## ordered PtSe₁.₅Te₀.₅ (space group P3m1), 2D slab, layer count 1
r²SCAN results
remark: doubtful
E_vac − E_CBM: 5.1 eV

## K₂AgAs (space group Cmcm)
r²SCAN results
calculated band-gap energy: 1.4 eV

## Bi-I, Sb_Bi, with 6.25% antimony
LAK results
remark: doubtful
density of states within about 0.4 eV of the Fermi energy: 0.118 states/eV per atom

## CdHgSSe (space group P3m1)
PBE results
lattice parameter along the a axis: 4.318 Å
unit-cell edge length c: 7.043 Å
mass per unit volume: 6.190 g/cc
mean NN distance: 2.610 Å
separation of the closest pair of atoms: 2.577 Å

## orthorhombic NiGe (space group Pnma), (010) surface, 5.2 Å film
LDA results
density of states within about 0.4 eV of the Fermi energy: 0.518 states/eV per atom

## zinc-blende CdTe
PBE results
average volume per atom: 36 A^3/atom
expt.: volume = 34.01 Å³/atom (diffraction)

## diamond cubic Si (space group Fd-3m)
PBE results
Voigt–Reuss–Hill shear modulus: 62.31 GPa
VRH-averaged elastic modulus E: 151.5 GPa
elastic stiffness coefficient c11: 152.8 GPa
elastic stiffness coefficient c12: 56.75 GPa
elastic stiffness coefficient c44: 74.14 GPa
Hill-averaged Poisson ratio: 0.216
expt.: shear modulus = 66.2 GPa, Young's modulus = 169 GPa (diamond, 298 K, in the (111) plane), C11 = 165 GPa (diamond, single crystal), C12 = 63.9 GPa (cubic, single crystal, 298 K), C44 = 79.51 GPa (300 K), Poisson's ratio = 0.22 (298 K)

## Bi₂V₂O₇Cl (space group P1), two widely spaced dopants
PBE0 results
calculated energy of the lowest unoccupied state relative to the highest occupied state: 3.350 eV
total magnetic moment per cell: 2 μB
maximum local spin moment: 0.717 μB

## WMoC2 (space group P-6m2), (11-20) surface, 8.7 Å film
r²SCAN results
surface energy γ: 3.8 J/m2

## ordered In₀.₅Ga₀.₅N (space group R-3m)
r²SCAN results
average volume per atom: 11 A^3/atom

## LuSi2TaO8 (space group I-4)
mBJ results
calculated max. energy gap near EF: 4.619 eV
calculated energy of the lowest unoccupied state relative to the highest occupied state: 4.619 eV

## ordered W₀.₅Mo₀.₅STe, 2D slab
revPBE results
remark: doubtful
VBM depth below vacuum: 5.6 eV

## Mg2H2O3 (space group P-3m1), sheet, 3 layers
PBE+D3(BJ) results
calculated Eg^dir: 2.779 eV

## ordered In₀.₄Ga₀.₄Al₀.₂As (space group Cm), (010) facet, 6.1-Å-thick slab
HSE06@PBE results
VBM depth below vacuum: 5.4 eV

## ordered TiS₀.₅Se₁.₅ (space group P3m1), Ta_Ti (next to 6 Se), site fraction 1/8
PBE+D3(BJ) results
lattice parameter along the a axis: 3.409 Å
unit-cell edge length c: 12.19 Å
average bond length at the dopant site (6 nearest neighbors): 2.574 Å
ΔV_atom/V_atom: 0.194 %

## ordered W₀.₅Mo₀.₅S₁.₅Se₀.₅ (space group P3m1), Ta_W, site fraction 1/4
PBE results
remark: doubtful: it includes the strain energy of another functional's geometry
substitution energy E_sub: -0.8 eV

## Pb₂GaVO₆ (space group P4/mmm)
PET-OMat-S (machine-learned potential) results
average volume per atom: 12 A^3/atom

## Ba₂Pt₃O₈ (space group R-3m)
LDA results
Voigt–Reuss–Hill shear modulus: 30.98 GPa
VRH-averaged elastic modulus E: 85.97 GPa
elastic stiffness coefficient c11: 212.2 GPa
elastic stiffness coefficient c12: 115.5 GPa
elastic stiffness coefficient c13: 95.65 GPa
elastic stiffness coefficient c33: 143.9 GPa

## CoCu (space group R-3m), (11-20) facet, 7.5-Å-thick slab
r²SCAN results
workfunction: 4.4 eV

## Au (space group Im-3m), Ag_Au, site fraction 1/32
PET-MAD-S 1.6 (machine-learned potential) results
substitution energy E_sub: 0.0 eV

## ordered W₀.₅Mo₀.₅N (space group Pmc2₁), Ta_W, with 12.5% tantalum
PBEsol results
density of states within about 0.4 eV of the Fermi energy: 0.409 states/eV per atom

## BeGePAs (space group R3m)
r²SCAN results
density of states within about 0.4 eV of the Fermi energy: 0.066 states/eV per atom

## CuGaAl₄O₈ (space group F-43m), Liᵢ[0], supercell size: 28 atoms, reference: pure elements
LDA results
E_form: 1.1 eV

## Bi3SbS3Te3, neutral S vacancy (next to 4 Bi and 2 Sb) in a sheet, 20-atom cell, from the pure elements
PBEsol results
remark: doubtful: it includes the strain energy of another functional's geometry
E_form: 1.7 eV